Simulation summary

Crystal  Symmetry  System  Theory  Result  observed
Mg5Zn2O7  C2/m  +4.5% uniaxial strain along [010], other dimensions held  r2SCAN  mean electron mass 0.32 electron masses  -
La$_5$Sb$_3$  #193  -  SevenNet-l3i5 (machine-learned potential)  energy of formation -1.02 eV per atom  formation enthalpy = -853.7 kJ/mol (300 K, direct-reaction isoperibol calorimetry)
PbVO$_3$  #99  treated as non-magnetic  PBE+D3(BJ)  volume 11.6 Å³ per atom  PbVO3 (P4mm): volume = 13.49 Å³/atom (293 K, diffraction)
TiNb$_2$TaO$_8$  #6  (010) biaxial strain, ε = +3.6%  PBE  lattice constant a 5.036 Å; lattice constant b 2.914 Å; lattice constant c 10.10 Å; density 6.082 g/cm³; mean distance to the nearest neighbour 1.982 Å; shortest distance from O to its first shell of neighbours 1.905 Å  -
Ba$_2$TiSnO$_6$  #25  +1.5% [001] uniaxial strain, lateral dimensions fixed  PBE  energy relative to the unstrained cell 1.381 meV/atom; uniaxial stress, positive in tension 2.389 GPa  -
gamma-TiFeH$_2$  #65  (001) biaxial strain, ε = -2.4%  PBE  density of states within about 0.2 eV of the Fermi level 0.662 states/eV per atom; largest spin moment on one atom 0.000 μB; energy relative to the unstrained cell 8.688 meV/atom; mean in-plane stress, positive in tension -9.290 GPa  -
SnBi$_2$Te$_4$  #119  -  GFN1-xTB (tight binding)  volume 30.3 Å³ per atom  -
YSc2InN4  I-4m2  -2% uniaxial strain along [001]  PBEsol  volume 12.3 Å³ per atom  -